* NiPtRu$_{2}$ (P3m1), -1.5% biaxial strain parallel to (0001): optB88-vdW volume 13.5 Å³ per atom
* TiWSe$_{2}$Te$_{2}$ (P3m1): rev-vdW-DF2 volume 23.7 Å³ per atom
* Hg$_{5}$SSe$_{3}$Te (Imm2): r²SCAN+rVV10 volume 29.4 Å³ per atom
* cubic zirconium mononitride, +2.4% biaxial strain parallel to (001): WC volume 12.4 Å³ per atom; vs measured: unstrained ZrN (Fm-3m): volume = 11.99 Å³/atom (diffraction)
* KNaCo4Se4 (C2/m), -1.5% biaxial strain in the (001) plane: SevenNet-l3i5 (machine-learned potential) volume 19.0 Å³ per atom
* BiRb$_{6}$As (P4/mmm), at a pressure of 4.5 GPa: PBE+D3 volume 33.3 Å³ per atom
* PdCoGe$_{2}$ (Pmn2$_{1}$), +1.5% [100] uniaxial strain: PW91 volume 15.1 Å³ per atom
* ZnCd3S4 (Cm), +3% uniaxial strain along [001]: Stillinger-Weber (force field) volume 23.9 Å³ per atom
* Sn$_{2}$Cu$_{3}$Au$_{3}$ (Pm): PBE volume 17.5 Å³ per atom
* L10 GaTi (P4/mmm): PBE volume 15.7 Å³ per atom
* Ruddlesden–Popper Ti$_{3}$La$_{2}$K$_{2}$O$_{10}$, +1.6% biaxial strain parallel to (110): MACE-MPA-0 (machine-learned potential) volume 13.9 Å³ per atom
* GeSnO4 (Cmmm): PET-OMat-S+D3(BJ) (machine-learned potential) volume 11.0 Å³ per atom
* indium(III) nitride (InN), -0.75% biaxial strain parallel to (0001): PBE volume 16.1 Å³ per atom; vs measured: unstrained InN (P63mc): volume = 15.39 Å³/atom (diffraction)
* NbSrO$_{2}$Se (P4/mmm), at a pressure of 15 GPa: PET-MAD-S 1.6 (machine-learned potential) volume 15.9 Å³ per atom
* inverse spinel Cd2SnO4 (Imma): r2SCAN volume 14.1 Å³ per atom; vs measured: Cd2SnO4 (Pbam): volume = 12.51 Å³/atom (diffraction)
* GeGaInSe4 (I-4m2, No. 119): MACE-MPA-0 (machine-learned potential) volume 24.7 Å³ per atom
* tungsten diarsenide (WAs$_{2}$) (P6$_{3}$/mmc): PBEsol volume 19.2 Å³ per atom
* Zr2TiNiSi4 (Pm): PBE volume 15.6 Å³ per atom
* ZnSiSe$_{3}$ (Cm), at a pressure of 0.5 GPa: rVV10 volume 24.1 Å³ per atom
* Sc$_{2}$MgO$_{4}$ (I4/mmm): PBEsol volume 10.7 Å³ per atom
* Zr$_{2}$HfSiO$_{8}$ (P$\bar{4}$m2): MACE-MPA-0 (machine-learned potential) volume 11.1 Å³ per atom
* Cu$_{2}$CaSi$_{2}$ (I4/mmm), at a pressure of 8 GPa: PET-OMat-S (machine-learned potential) volume 15.1 Å³ per atom; vs measured: Cu2CaSi2 (I4/mmm) at ambient pressure: volume = 16.32 Å³/atom (diffraction)
* simple cubic elemental antimony: PET-OMat-S (machine-learned potential) volume 29.6 Å³ per atom; vs measured: volume = 31.55 Å³/atom (diffraction)
* MoB2 (P63/mmc), +4.5% biaxial strain in the (11-20) plane: PET-OMat-S (machine-learned potential) volume 10.2 Å³ per atom; vs measured: unstrained MoB2 (P6/mmm): volume = 8.14 Å³/atom (diffraction)